First-principles data

Task: estimate the PET-MAD-S 1.6+D3(BJ) (machine-learned potential) result for Cs3RbTeHI in I4mm.
Answer: θD from elastic constants 119.1 K

Task: estimate the LDA result for Mg₂GeSiSb₄ in I4̄.
Answer: calculated lowest direct bandgap 0.465 eV

Task: estimate the MACE-MPA-0+D3(BJ) (machine-learned potential) result for tungstenite (tungsten(IV) sulfide) in P6₃/mmc (uniaxial [11̄00] strain of +1%).
Answer: volume 18 Å^3/atom
As measured, unstrained WS2 (P63/mmc) has a volume of 17.68 Å³/atom (diffraction).

Task: estimate the HSE06 result for the vanadium molybdenum nitride V₄Mo₂N₃ in C2.
Answer: B0 317 GPa

Q: What does PBEsol give for the strontium silver selenide Sr₂Ag₂Se₃ in C2/m?
A: The formation energy is -1.2 eV/atom.

Task: estimate the MACE-MPA-0 (machine-learned potential) result for GeO2 in I-4 (remark: without LO-TO splitting).
Answer: highest phonon wavenumber at q = 0 (without LO–TO splitting) 869 cm⁻¹
When GeO2 (rutile-type, P42/mnm) is measured, the highest zone-centre phonon is 873 cm⁻¹ (300 K, micro-Raman spectroscopy).

Q: What does HSE06 give for intermetallic Ti₆Mn₃TlCd₂ in Cmmm?
A: The near-Fermi-level density of states (DOS, window half-width ≈ 0.4 eV) is 0.500 states/eV per atom.

Q: What does r2SCAN give for hcp metallic silver in P6₃/mmc?
A: The unit-cell parameter a is 2.903 Å, the unit-cell parameter c is 4.753 Å, the crystal density is 10.33 g/cc, the mean nearest-neighbour distance is 2.903 Å and the avg. distance from Ag to its 12 NNs is 2.905 Å.
Experimentally, Ag (P63/mmc) has a = 2.93, c = 4.79 Å (diffraction). Experimentally, Ag (phase not stated) has a density of 10.5 g/cm³ (293 K, cubic).

Task: estimate the WC result for RbKLiBi in P21/m.
Answer: volume 38 Å^3/atom

Q: What does MACE-MPA-0 (machine-learned potential) give for the hafnium tantalum carbide HfTa₂C₃ in P3̄m1?
A: The volume is 14 Å^3/atom.

Task: estimate the LAK result for Y2InO in R-3m.
Answer: near-Fermi-level density of states (DOS, window half-width ≈ 0.2 eV) 0.386 states/eV per atom and avg. Fermi velocity vF 4.907 10⁵ m/s

Q: What does PBEsol give for Ca3Mg in Pm-3m?
A: The formation energy is 0.0 eV/atom.